First-principles data

- InAl4SbAs4 (R3m), +1% (11-20) biaxial strain: HSE06 hybrid DFT computed energy gap 1.2 eV
- TiNb2AlC2 (P6_3/mmc): DFT (PBEsol) computed energy gap 0.0 eV
- SrCaCo4Ge4 (Cmmm): HSE06 hybrid DFT computed energy gap 0.0 eV
- Mg3ZrPt4 (Im-3m): HSE06 hybrid DFT computed energy gap 0.0 eV
- RuPt (Pmma), on the lattice of RuRh: r²SCAN+rVV10 computed energy gap 0.0 eV
- ScCu4Ga (F-43m): r2SCAN meta-GGA computed energy gap 0.0 eV
- BiMoN3 (Pmc2_1), same cell size and shape as YMoN3: r²SCANh computed energy gap 1.4 eV
- Mg4P2O (I4/mmm): WC computed energy gap 1.5 eV
- Ge2Bi2Te3Se3 (Cm): evGW0@r²SCAN computed energy gap 0.9 eV
- CsRbLi2Te2 (P4mm), on the lattice of CsKLi2Te2: DFT (PBEsol) computed energy gap 2.3 eV
- ordered InAs0.75Sb0.25 (R3m): AM05 computed energy gap 0.0 eV
- Ga3BN2P2 (P-4m2), same cell size and shape as Al3BN2P2: HISS computed energy gap 1.7 eV
- Cd2AsI (I-42d): HSE06 hybrid DFT computed energy gap 1.5 eV
- Cd4MgSeTe4 (R3m): HSE06 hybrid DFT computed energy gap 1.4 eV
- Ag2CuSnS4 (I-4): r²SCAN+SOC computed energy gap 0.0 eV
- CsKSbH (P3m1): rSCAN computed energy gap 1.2 eV
- Al3PAsSb (C222), ε_[010] = -2%, uniaxial: B3PW91 computed energy gap 2.0 eV
- GaBP2 (P3m1), -3% biaxial strain in the (0001) plane: revTPSS computed energy gap 0.0 eV
- In3Ga3SeS2Te3 (P1): HSE06+D3 computed energy gap 1.3 eV
- Cd2PbS2Te (P3m1): DFT (PBEsol) computed energy gap 0.4 eV
- W6PtAl (Pm-3), same cell size and shape as Nb6PtAl: HSE12s computed energy gap 0.0 eV
- ScInGaN3 (P3m1), ε_[0001] = -0.75%, uniaxial: BLYP computed energy gap 1.5 eV
- bixbyite In2O3, +2.4% biaxial strain parallel to (001), zero out-of-plane strain: evGW0@PBEsol computed energy gap 1.4 eV [observed: unstrained In2O3 (Ia-3): band gap = 2.95 eV (ceramic, diffuse reflectance)]
- SeO2 (Fdd2): r2SCAN meta-GGA computed energy gap 2.9 eV
- Rb2Cd2F4BrCl (I4mm), at 0.5 gigapascals: HSE06 hybrid DFT computed energy gap 4.7 eV
- CaPtSiGe2 (I4mm), +1.2% (110) biaxial strain: HSE06 hybrid DFT computed energy gap 0.0 eV
- BeMg3S4 (P-43m): DFT-LDA computed energy gap 3.5 eV
- AuGaI4 (I-4): HSE06 hybrid DFT computed energy gap 2.9 eV
- Mg2Zn3Al (R-3m), +1.6% (0001) biaxial strain: r2SCAN meta-GGA computed energy gap 0.0 eV
- A15 Nb3Au, -0.5% (110) biaxial strain: DFT (PBEsol) computed energy gap 0.0 eV [observed: unstrained Nb3Au (Pm-3n): band gap = 0 eV (a metal, no gap)]
- TiS3 (Cmcm), +0.75% (010) biaxial strain: r²SCAN+rVV10 computed energy gap 0.4 eV [observed: unstrained TiS3 (P21/m): band gap = 1.3 eV]
- Ca2ZnPAs (Cmc2_1): HSE06 hybrid DFT computed energy gap 1.6 eV